{"formula": "Ba2Sc2O5", "sg": "#123", "xc": "r2SCAN + SOC", "valence spin splitting [meV]": 0.00, "valence spin splitting coefficient α [eV Å]": 0.00, "conduction spin splitting [meV]": 0.00, "conduction spin splitting coefficient α [eV Å]": 0.00}
{"formula": "Ni5Ir", "sg": "#38", "xc": "DFT (r2SCAN)", "log moment slope with log volume": 1.09, "hydrostatic bulk modulus [GPa]": 231}
{"formula": "C12H28BrN", "sg": "#82", "measured": "volume = 8.61 Å³/atom (150 K, diffraction)", "xc": "r2SCAN+rVV10", "volume [Å³ per atom]": 8.2}
{"formula": "K3Mn2O8", "sg": "#166", "xc": "hybrid DFT (HSE06)", "calculated least direct gap [eV]": 0.33}
{"formula": "Sr2Rh2Ga", "sg": "#71", "xc": "DFT (r2SCAN)", "mean Bader basin volume (Sr) [Å³]": 19.6, "mean Bader basin volume (Rh) [Å³]": 27.5, "mean Bader basin volume (Ga) [Å³]": 20.3}
{"formula": "La2SnSb", "sg": "#63", "xc": "r2SCAN+rVV10", "field gradient Vzz (Sn) [×10²¹ V/m²]": -19.0, "field gradient's asymmetry (Sn)": 0.04, "field gradient Vzz (Sb) [×10²¹ V/m²]": -3.48, "field gradient's asymmetry (Sb)": 0.03, "quadrupole coupling size (Sb) [MHz]": 45.6, "highest NQR line (Sb) [MHz]": 13.7}
{"formula": "SmGa2", "sg": "#191", "xc": "DFT (r2SCAN)", "nearest neighbours (Ga–Ga) [Å]": 2.43, "nearest neighbours (Sm–Ga) [Å]": 3.23}
{"formula": "Li2CeSnBr8", "sg": "#2", "xc": "r2SCAN+rVV10", "formation energy [eV per atom]": -1.48}
{"formula": "Y2GeP", "sg": "#63", "xc": "DFT (r2SCAN)", "remark": "metallic, and in good metals electrons carry most of the heat", "bulk over shear modulus": 1.50, "longitudinal sound speed [km/s]": 5.65, "transverse sound speed [km/s]": 3.36, "mean sound speed [km/s]": 3.72, "Debye temperature [K]": 389, "minimum lattice thermal conductivity [W/(m K)]": 0.85}
{"formula": "NbMnNi", "sg": "#74", "xc": "DFT (r2SCAN)", "electrons per atom (filled shells, Nb 4d)": 4.4, "band centre from the Fermi level (filled shells, Nb 4d) [eV]": -2.15, "electrons per atom (filled shells, Mn 3d)": 5.7, "band centre from the Fermi level (filled shells, Mn 3d) [eV]": -2.81, "electrons per atom (filled shells, Ni 3d)": 8.7, "band centre from the Fermi level (filled shells, Ni 3d) [eV]": -2.59}
{"formula": "Ni2AgSn4", "sg": "R-3m", "xc": "DFT (r2SCAN)", "formation energy [eV per atom]": -0.11}
{"formula": "CoPdSe4", "sg": "#10", "xc": "r2SCAN+rVV10", "remark": "metallic, and in good metals electrons carry most of the heat", "bulk over shear modulus": 2.38, "longitudinal sound speed [km/s]": 3.85, "transverse sound speed [km/s]": 2.00, "mean sound speed [km/s]": 2.24, "Debye temperature [K]": 251, "minimum lattice thermal conductivity [W/(m K)]": 0.62}
{"formula": "MnS3O9", "sg": "Cc", "xc": "r2SCAN+U", "electron effective mass [electron masses]": 15.00}
{"formula": "K3HgNi2F9", "sg": "#164", "xc": "r2SCAN+U", "mean Bader basin volume (K) [Å³]": 18.9, "mean Bader basin volume (Hg) [Å³]": 17.1, "mean Bader basin volume (Ni) [Å³]": 8.6, "mean Bader basin volume (F) [Å³]": 14.1}
{"formula": "La6FeAg2", "sg": "P21/c", "xc": "DFT (r2SCAN)", "states at the Fermi level per eV per atom of its element (La 5d)": 1.14, "states at the Fermi level per eV per atom of its element (La 4f)": 0.11, "states at the Fermi level per eV per atom of its element (Fe 3d)": 0.52, "states at the Fermi level per eV per atom of its element (Ag 4d)": 0.049}
{"formula": "Sc2GaP", "sg": "#63", "xc": "DFT (r2SCAN)", "remark": "metallic, and in good metals electrons carry most of the heat", "bulk over shear modulus": 1.71, "longitudinal sound speed [km/s]": 6.22, "transverse sound speed [km/s]": 3.57, "mean sound speed [km/s]": 3.96, "Debye temperature [K]": 438, "minimum lattice thermal conductivity [W/(m K)]": 1.0}
{"formula": "GaBi", "sg": "Cmcm", "xc": "r2SCAN+rVV10", "formation energy [eV per atom]": 0.14}
{"formula": "BiGaSe3", "sg": "#11", "xc": "r2SCAN+rVV10", "energy above hull [meV/atom]": 102, "cohesive energy [eV/atom]": 3.20, "density [g/cm³]": 5.72, "formation energy with spin-orbit coupling [eV/atom]": -0.411}
{"formula": "K2AgGeCl5", "sg": "Cmc21", "xc": "r2SCAN+rVV10", "electrons per atom (filled shells, Ge 4p)": 1.6, "electrons per atom (filled shells, Cl 3p)": 5.6, "band centre from the valence band top (filled shells, Cl 3p) [eV]": -2.72}
{"formula": "BaSr2Ag", "sg": "#63", "xc": "DFT (r2SCAN)", "electrons per atom (filled shells, Ba 5p)": 6.0, "band centre from the Fermi level (filled shells, Ba 5p) [eV]": -14.67, "electrons per atom (filled shells, Ag 4d)": 9.9, "band centre from the Fermi level (filled shells, Ag 4d) [eV]": -4.99}
{"formula": "CeAl2Ge2", "sg": "#164", "xc": "DFT (r2SCAN)", "resistivity times mean free path along worst axis [×10⁻¹⁶ Ω m²]": 69.9}
{"formula": "MoRh2Ir", "sg": "#38", "xc": "DFT (r2SCAN)", "interband ε2 (0.5 eV)": 78, "interband ε2 (0.75 eV)": 63, "interband ε2 (1 eV)": 46, "interband ε2 (1.25 eV)": 43, "interband ε2 (1.5 eV)": 49, "interband ε2 (2 eV)": 52}
{"formula": "NpB12H12", "sg": "#1", "xc": "DFT (r2SCAN)", "electron mass (at 15° from the normal to the ab plane) [m_e]": 21, "electron mass (at 17° from the normal to the ac plane) [m_e]": 36}
{"formula": "PdBi4", "sg": "#125", "xc": "r2SCAN+rVV10", "elastic constant (C11) [GPa]": 110, "elastic constant (C12) [GPa]": 49.9, "elastic constant (C13) [GPa]": 55.5, "elastic constant (C33) [GPa]": 63.9, "elastic constant (C44) [GPa]": 6.7, "elastic constant (C66) [GPa]": 26.7}
{"formula": "Gd2O3", "sg": "Ia-3", "xc": "r2SCAN shifted to the HSE06 gap", "onset of direct absorption at 10 per μm [eV]": 5.90, "direct absorption at 589 nm [per μm]": 0.00, "efficiency of an ideal solar cell 0.5 μm thick by direct absorption [%]": 0.0}
{"formula": "Sr3Au", "sg": "#63", "xc": "r2SCAN+rVV10", "mean Bader basin volume (Sr) [Å³]": 35.2, "mean Bader basin volume (Au) [Å³]": 56.3}
{"formula": "Ti3Ga2Al3", "sg": "#47", "xc": "DFT (r2SCAN)", "nearest neighbours (Ti–Al) [Å]": 2.70, "nearest neighbours (Ga–Al) [Å]": 2.73, "nearest neighbours (Ti–Ga) [Å]": 2.78}
{"formula": "SbOF3", "sg": "#2", "xc": "r2SCAN+rVV10", "elastic constant (C24) [GPa]": -1.4, "elastic constant (C25) [GPa]": -14.3, "elastic constant (C26) [GPa]": -6.7, "elastic constant (C34) [GPa]": -1.9, "elastic constant (C35) [GPa]": -25.0, "elastic constant (C36) [GPa]": -4.9}
{"formula": "TlPa2S5", "sg": "#140", "xc": "r2SCAN+rVV10", "mean Bader charge (Tl) [e]": 0.68, "mean Bader charge (Pa) [e]": 2.22, "mean Bader charge (S) [e]": -1.02}
{"formula": "Sc6Ni2Si", "sg": "#71", "xc": "DFT (r2SCAN)", "reflectance (450 nm) [%]": 48, "reflectance (550 nm) [%]": 52, "reflectance (633 nm) [%]": 52, "reflectance (650 nm) [%]": 53}
{"formula": "pyrochlore Y2Ge2O7", "xc": "DFT (r2SCAN)", "electrons per atom (filled shells, Y 4d)": 1.1, "band centre from the valence band top (filled shells, Y 4d) [eV]": -2.66, "electrons per atom (filled shells, Ge 4s)": 0.6, "band centre from the valence band top (filled shells, Ge 4s) [eV]": -7.18, "electrons per atom (filled shells, Ge 4p)": 1.0, "band centre from the valence band top (filled shells, Ge 4p) [eV]": -4.20}
{"formula": "GeP", "sg": "R-3m", "xc": "r2SCAN+rVV10", "plasma frequency [eV]": 0.74, "rms Fermi velocity [×10⁵ m/s]": 3.70, "resistivity times mean free path [×10⁻¹⁶ Ω m²]": 344, "lowest plasma frequency [eV]": 0.61, "highest plasma frequency [eV]": 0.95, "resistivity times mean free path along best axis [×10⁻¹⁶ Ω m²]": 231}